Simulation summary

According to r2SCAN, Pb3SnSTe3 (R3m) (-2% uniaxial strain along [0001]) has a calculated E_gap of 0.65 eV. At the r2SCAN level, ordered Ba₀.₅Ca₀.₅ (Pm3̄m) shows a second-order elastic constant C44 of 10.75 GPa and a Poisson's ratio νH in the Hill approximation of 0.342. According to LDA, AlIn₂Y₂N₅ (R3̄m) has a calculated E_gap of 1.30 eV. At the r2SCAN level, CsIBr₂ (P6₃/mmc) shows a formation energy per atom of -1.22 eV per atom. According to PET-OMat-S (machine-learned potential), Ir₇Ti (Fm3̄m) (biaxial ε∥ = +1%, (001) plane) has a strain energy Es of 4.708 meV per atom and an average in-plane stress (σxx + σyy)/2 (tensile > 0) of 5.111 GPa. According to rev-vdW-DF2, Ca2BiSb2 (Immm) has a density of states N(E) averaged over approximately EF ± 0.2 eV of 0.442 states/eV per atom. At the MN12-SX level, MoZrS₄ (Pm) (remark: doubtful) shows a calculated E_gap of 0.28 eV. At the r2SCAN level, BaSrPdPtH8 (Cm) shows a hole effective mass (harmonic mean over directions) of 0.732 m_e, a Γ-point frequency of the computational cell's topmost phonon branch of 2134 1/cm and an enthalpy of mixing ΔH_mix from the C2/m end members Ba₂PdPtH₈ and Sr₂PdPtH₈ of 2.134 meV per atom. According to r2SCAN, BiFe₂SbO₈ (Immm) (uniaxial strain ε = +1.6% along [100]) (remark: without LO-TO splitting) has an ω_max(Γ) of 702 1/cm. According to PET-MAD-S 1.6 (machine-learned potential), In₂AsBi (I4̄2d) has a lowest q = 0 optical phonon frequency ν_opt (minus sign if imaginary) of 36.70 1/cm. According to r2SCAN, SrRu2O6 (P-31m) (+0.8% biaxial strain in the (10-10) plane) has a cell length c of 5.148 Å, a density ρ of 5.195 g cm⁻³, an average nearest-neighbor distance ⟨dNN⟩ of 1.996 Å, a shortest O–X distance (X in the first shell) of 1.927 Å, a maximum distance from O to its first-shell neighbors of 1.934 Å and an ε⊥ (normal to the (101̄0) plane) of -0.750 %. Experiment gives unstrained SrRu2O6 (P-31m) a = 5.206, c = 5.235 Å (295 K, powder diffraction). According to PBEsol0, Ba2YSbO6 (R-3) has a calculated E_gap of 6.43 eV.